DFT results

compound, space group, case, measured, functional, remark, result
CeS, Fm-3m, -, ordered moment 0.57 μB (for Ce), r2SCAN, -, Ce spin magnetic moment m_s 1.03 μ_B
post-perovskite CaIrO3, -, -, -, optB86b-vdW, -, Ir spin magnetic moment m_s 0.28 μ_B
scheelite-type PbWO4, -, geometry optimized with r2SCAN, optical gap 4.3 eV (exciton peak from polarized reflectivity), r2SCAN with spin-orbit coupling, -, calculated band gap E_g 3.4 eV
filled skutterudite PrFe4P12, -, -, -, PBE+D3, -, second-order elastic constant C33 352 GPa; second-order elastic constant C44 120 GPa; second-order elastic constant C66 120 GPa
UAl3, Pm-3m, -, -, BEEF-vdW, -, U spin magnetic moment m_s 2.29 μ_B
Ba2YCu3O7, Pmmm, -, volume 13.24 Å³/atom (diffraction), PBE+D3, -, mean atomic volume 13 A^3/atom
Rb2Zn3(SeO3)4, P21/c, -, -, revTPSS, -, cell parameter a 14.158 Å; b 7.344 Å; c-axis length 15.082 Å; angle β between lattice vectors a and c 95.47 °
CeCu2Si2, I4/mmm, -, "ordered moment 0.1 μB (ThCr2Si2 type, for Ce, A-type, slight Si excess, spin-density wave, approximate)", PBE0, -, Ce spin magnetic moment m_s 0.98 μ_B
SbAs, R3m, -, -, RPBE, -, ΔH_f 0.0 eV atom⁻¹
Sr2(VO)3(SeO3)5, Pnma, -, -, BLYP, in its own antiferromagnetic order, magnetization M 0.0 Bohr magnetons per atom
Yb2Ti2O7, Fd-3m, -, "a = 10.003 Å (cubic pyrochlore, 15 K, neutron powder diffraction)", PBEsol, -, cell parameter a 9.995 Å
cubic CoSe2, -, -, a = 5.859 Å, r2SCAN+D3, -, cell parameter a 5.842 Å